crystal, space group, case, functional, result, experiment
MgCdZnHgS₄, I-4, -, HSE06 hybrid DFT, calculated lowest direct band-gap energy E_dir 2.364 eV, -
CaB₂Se₄, Cccm, lattice fixed to that of CaB₂S₄, DSH, calculated lowest direct band-gap energy E_dir 2.224 eV, -
SiO2, C2/m, -, TM, calculated lowest direct band-gap energy E_dir 6.185 eV, "SiO2 (P42/mnm): optical gap = 8.75 eV (single crystal, 290 K, optical absorption threshold)"
NaCuSe, Cmme, ε_biax = +1% in the (001) plane, HSE06 hybrid DFT, calculated lowest direct band-gap energy E_dir 3.338 eV; median photon energy of the optical transitions 6.084 eV, -
LiAg₂InCl₆, R3, lattice fixed to that of LiAg₂BiCl₆, DFT (PBEsol), calculated lowest direct band-gap energy E_dir 1.698 eV, -
Ga₅NP₄, Imm2, lattice fixed to that of Ga₅NAs₄, HSE06 hybrid DFT, calculated lowest direct band-gap energy E_dir 0.875 eV, -
Si₃GeO₈, Immm, -, HSE06 hybrid DFT, calculated lowest direct band-gap energy E_dir 6.084 eV, -
B2Cl3I3, P-6, at 1 GPa, GW (G₀W₀@PBEsol), calculated lowest direct band-gap energy E_dir 4.673 eV, -